Calculated properties

## TiO2 [Pnma], (001) surface, 9.1 Å film
HSE results
theoretical band gap: 3.88 eV
observed: bulk TiO2 (phase not stated): band gap 3.05 eV (at T above 800 K)

## ordered Mg0.25Zn0.75S (11-20) [P3m1, no. 156], 9.6 Å film
GGA-PBEsol results
theoretical band gap: 2.71 eV
observed: Mg0.25Zn0.75S (alloy, P63mc): band gap 3.95 eV (film, 300 K, optical transmission)

## defect chalcopyrite ZnIn2Te4
HSE06@PBE results
theoretical band gap: 1.55 eV
observed: band gap 1.4 eV (indirect, photoconductivity)

## Si (111), 18.9 Å film, hydrogen-capped
HSEsol results
theoretical band gap: 1.42 eV
observed: bulk Si (diamond cubic, Fd-3m): band gap 1.12 eV (300 K, absorptance spectroscopy with Tauc analysis)

## TiVCo2Si2 (010) [P21/m, no. 11], 7.3 Å film
GGA-PBE results
theoretical band gap: 0.00 eV

## rock-salt PbTe (001) [Fm-3m, no. 225], 9.7 Å film
HSEsol results
theoretical band gap: 1.17 eV
observed: bulk PbTe (rock salt, Fm-3m): band gap 0.32 eV (300 K)

## InGa3O6 [R3]
HSE06@PBE results
theoretical band gap: 3.78 eV
observed: (In0.25Ga0.75)2O3 (alloy): band gap 4.55 eV (PLD film)

## MgP2SnS6 [C2, no. 5], freestanding sheet, 1 layer
HSE06@PBE results
theoretical band gap: 2.60 eV

## ZrMoW2Te8 [Pm, no. 6]
r2SCAN+SOC results
theoretical band gap: 0.00 eV

## GaS [P63mc, no. 186]
HSE06@PBE results
theoretical band gap: 2.25 eV
observed: GaS (phase not stated): band gap 2.5 eV (indirect, bulk)

## ordered Ga0.5Al0.5As, (11-20)-oriented slab, about 8 Å thick ({110} on the underlying cubic axes), with Sb for the outermost As
HSE06@PBE results
theoretical band gap: 1.03 eV

## MgScGaO4 [R3m, no. 160]
GGA-PBE results
theoretical band gap: 3.52 eV

## MgGeSi2O6 [R3, no. 146]
HSE06@PBE results
theoretical band gap: 4.16 eV

## SnSi2 [P-1]
HSE results
theoretical band gap: 0.78 eV

## CuAu2 (001) [C2/c, no. 15], 4.6 Å film
GGA-PBEsol results
theoretical band gap: 0.00 eV

## h-WO3 (11-20) [P6/mmm, no. 191], 8.6 Å film
GGA-PBEsol results
theoretical band gap: 0.64 eV
observed: WO3 (hexagonal, P6/mmm): band gap 2.74 eV (nanostructure, UV-vis diffuse reflectance)